Calculated properties

Fe3Co2Cu7 (P-4m2) by MACE-MPA-0 (machine-learned potential) -> cell volume per atom 11.9 Å³/atom
orthorhombic ordered Hf0.5Ti0.5Ge (#51) by GGA-PBEsol -> near-Fermi-level density of states (DOS, window half-width ≈ 0.2 eV) 0.484 states/eV per atom
trigonal CdZn5S6 (#156), biaxially strained by +2% in the (0001) plane by PET-OMat-S (machine-learned potential) -> cell volume per atom 21.7 Å³/atom
zincblende AlP (#216) by GGA-PBEsol -> cell volume per atom 20.5 Å³/atom
YNbO4 (P-4m2), at 12 GPa by GW (G0W0@PBE) -> theoretical lowest direct bandgap 3.201 eV [measured: YNbO4 (C2/c) at ambient pressure: optical gap 4.3 eV (luminescence excitation spectrum)]
rhombohedral Zn2SnGeO6 (#146) by SevenNet-0 (machine-learned potential) (remark: without LO-TO splitting) -> ω_max(Γ) 680 cm⁻¹
tetragonal ScTaO4 (#115), P = 3 GPa by GGA-PBE -> cell volume per atom 10.5 Å³/atom
cubic Sr2GaBiO6 (#225), same cell size and shape as Sr2GaTaO6 by GGA-PBEsol -> mean nearest-neighbour distance 2.100 Å, mean distance between the bismuth site and the 6 closest atoms 2.031 Å
tetragonal ordered In0.5Al0.5Sb (#115) by GGA-PBEsol -> m_e* 0.04 m_e
alpha-Bi2SeO5, uniaxial [001] strain of +0.5% by PBE+D3(BJ) -> m_e* 0.63 m_e
rhombohedral ordered AlP0.5As0.5 (#160) by GGA-PBE -> lowest optical phonon frequency at Γ (imaginary shown as negative) 90.28 cm⁻¹, average high-frequency dielectric constant 8.793, static refractive index n(0) averaged over directions 2.965, birefringence Δn (n_e − n_o) -0.002
cubic CSiO4 (#216) by r²SCAN (remark: doubtful) -> directional harmonic mean hole mass ⟨1/m_h*⟩⁻¹ 1.434 m_e
trigonal Sn3S2Se4 (#156) by TPSS (remark: doubtful: it includes the strain energy of another functional's geometry) -> E_f -0.41 eV atom⁻¹
monoclinic SbNiO2F2 (#15) by PBE+U -> theoretical E_g sampled on the k-grid (possibly larger than the full-zone gap, set to 0 when less than 0.1 eV) 0.00 eV
tetragonal Hf2RuNi (#123) by PET-OMAD-S (machine-learned potential) -> cell volume per atom 16.1 Å³/atom
cubic CaCu3Sn4O12 (#204) by MACE-MPA-0 (machine-learned potential) -> cell volume per atom 11.7 Å³/atom
trigonal W2Mo2S7Se (#156), biaxially strained by +1% in the (0001) plane by SevenNet-l3i5+D3(BJ) (machine-learned potential) -> E_strain 2.879 meV atom⁻¹, ⟨σ_∥⟩ (tension positive) 2.557 GPa
rhombohedral CaCNBi (#160) by r²SCAN -> cell volume per atom 25.1 Å³/atom
tetragonal GeO2 by GW (G0W0@PBE) -> theoretical band gap 3.06 eV [measured: band gap 4.68 eV (rutile, 10 K, optical absorption)]
Sr2TiSnO6 (Fm-3m), +2% uniaxial strain along [110] by PET-OMat-S (machine-learned potential) -> cell volume per atom 13.2 Å³/atom
cubic HfNF (#216) by PBE+U -> Poisson's ratio (Voigt–Reuss–Hill average) 0.327, longitudinal wave speed c_L in a polycrystal 6.024 km s⁻¹, transverse sound velocity v_t of the polycrystalline aggregate 3.054 km s⁻¹, Θ_D (elastic) 449.8 K
double perovskite Ba2CaOsO6 by GGA-PBE -> unit-cell parameter a 8.441 Å, density 6.637 g/cc, mean nearest-neighbour distance 2.185 Å, minimum first-shell coordination distance d_min of Ca 2.278 Å, distance from Ca to its farthest first-shell neighbor 2.278 Å [measured: a = 8.362 Å (B-site ordered cubic double perovskite, powder, 280 K, Rietveld refinement)]
monoclinic ordered W0.6Mo0.4N (#8), biaxially strained by -0.5% in the (100) plane by GGA-PBEsol -> cell volume per atom 10.0 Å³/atom
monoclinic ScSbSeTe2 (#11), biaxially strained by -3% in the (001) plane by r²SCAN+D3(BJ) -> directional harmonic mean hole mass ⟨1/m_h*⟩⁻¹ 0.523 m_e, E_strain 14.38 meV atom⁻¹, ⟨σ_∥⟩ (tension positive) -2.614 GPa